Crystal  Space group  System  Functional  Remark  Result  measured
HfPdSi  Pnma  Bi substituting for Si, 1 in 8  HSE06  doubtful: it includes the strain energy of another functional's geometry  substitution energy 2.40 eV  -
triclinic Ru$_{3}$Pt$_{3}$Ag$_{4}$Cu$_{4}$  No. 2  -  PBEsol  -  volumetric mass density 13.16 g/cm³; nearest-neighbor distance averaged over all atoms 2.620 angstrom; length of lattice vector a 4.716 angstrom; lattice constant b 5.482 angstrom; cell parameter along the c axis 8.551 angstrom; mean Pt–neighbor distance (12 nearest neighbors) 2.691 angstrom  -
monoclinic CdHg$_{3}$BeSTe$_{4}$  No. 6  -  r2SCAN  -  mixing energy relative to Cd$_{4}$BeSTe$_{4}$ and Hg$_{4}$BeSTe$_{4}$ in the R3m structure 6.319 meV/atom  -
triclinic Fe$_{3}$Al$_{2}$Si$_{3}$  No. 2  -  PBE0-1/3+SOC  -  calculated maximum gap around the Fermi energy 2.166 eV; calculated highest occupied to lowest unoccupied eigenvalue gap 2.166 eV  band gap = 0.18 eV (polycrystal, Arrhenius plot of resistivity)
full-Heusler YPd$_{2}$Sn (110)  -  4.7 Å film  r2SCAN  -  calculated E$_{gap}$ 0.00 eV  bulk YPd2Sn (D0_3 (BiF3 type), Fm-3m): band gap = 0 eV (a metal, no gap)
Hf6BGe2  P31m  neutral Hf vacancy (11-fold site), 27-atom cell, from the pure elements  SCAN+rVV10  doubtful: it includes the strain energy of another functional's geometry  formation energy 3.92 eV  -
EuZnSbF  P4/nmm  (101) surface, 7.7 Å film  PBEsol  -  nearest-neighbor distance averaged over all atoms 2.528 angstrom; film thickness measured between the outermost atomic centers 7.469 angstrom; separation of the closest pair of atoms 2.356 angstrom  -
orthorhombic ordered Cd$_{0.5}$Hg$_{0.5}$S  No. 33  Se-on-S substitution (Se$_{S}$) (site 2 of 2), 1 in 16  HSE06  -  calculated maximum gap around the Fermi energy 1.246 eV; calculated highest occupied to lowest unoccupied eigenvalue gap 1.246 eV  -